Simulation summary

Mn2PCl [R-3m]
functional: PBE
CBM effective mass: 0.77 m_e

monoclinic Ti3SnO8 [C2/m, #12], +1.2% (001) biaxial strain
functional: LDA
CBM effective mass: 0.71 m_e

InGa2Al3P6 [Cm]
functional: PBEsol
remark: doubtful
CBM effective mass: 0.34 m_e

cubic perovskite SrTiO3
functional: WC
CBM effective mass: 0.58 m_e
experimental value: electron mass = 1.8 mₑ (roughly, a density-of-states mass, at light doping, below 9 K, from the electronic specific heat, on Nb-doped single crystals)

rhombohedral ordered In0.5Al1.5O3 [R3, #146], +0.8% (0001) biaxial strain
functional: PBE
CBM effective mass: 0.35 m_e

tetragonal PbSi9 [I-4, #82], under +3.6% shear between [110] and [001]
functional: PBE
CBM effective mass: 0.33 m_e

ZrSiN2O [Cc]
functional: PBEsol
CBM effective mass: 2.13 m_e

hexagonal BN, uniaxial [1-100] strain of -0.8%
functional: rev-vdW-DF2
CBM effective mass: 0.52 m_e

LaTaO4 [P21/c]
functional: AM05
remark: doubtful
CBM effective mass: 0.63 m_e

Ge2SnTiO6 [P4/mmm]
functional: PBE
CBM effective mass: 0.28 m_e

B5P3As2 [R3m], +1% biaxial strain in the (0001) plane
functional: PBEsol
CBM effective mass: 0.33 m_e

monoclinic LuTaO4 [P21, #4]
functional: PBEsol
CBM effective mass: 1.72 m_e

rhombohedral CuAlTi2O6 [R3, #146], -2.25% biaxial strain parallel to (0001), zero out-of-plane strain
functional: AM05+U
remark: doubtful
CBM effective mass: 3.76 m_e

monoclinic ordered Zr0.5Hf0.5O2 [P21/m, #11]
functional: PBEsol
CBM effective mass: 1.91 m_e

cubic ordered Al0.75In0.25N [Pm-3m, #221], -3% strain along [110], no Poisson relaxation
functional: LDA
CBM effective mass: 0.37 m_e

Ga2CS [P3m1]
functional: PBE+D3
CBM effective mass: 0.15 m_e

calcite-type CdCO3, +1.5% (0001) biaxial strain
functional: PBEsol
CBM effective mass: 0.55 m_e

monoclinic Ga4Al2P5Sb [Cm, #8], +0.8% (010) biaxial strain
functional: vdW-DF-C09
CBM effective mass: 0.34 m_e

tetragonal SrCaTiSnO6 [I-4, #82]
functional: PBE
CBM effective mass: 0.70 m_e

monoclinic Si2GeO6 [C2, #5]
functional: GLLB-SC
CBM effective mass: 0.60 m_e

Al4PAs2Sb [Pm]
functional: revPBE
remark: doubtful
CBM effective mass: 0.17 m_e

monoclinic ordered Sb2Te0.75Se2.25 [Pm, #6]
functional: PBE+D3(BJ)
remark: doubtful
CBM effective mass: 0.14 m_e

beta-NaS [P63/mmc, #194], -1.5% (11-20) biaxial strain
functional: PBEsol
CBM effective mass: 0.53 m_e

rhombohedral Li7NbO6 [R3, #146]
functional: r²SCAN
CBM effective mass: 2.77 m_e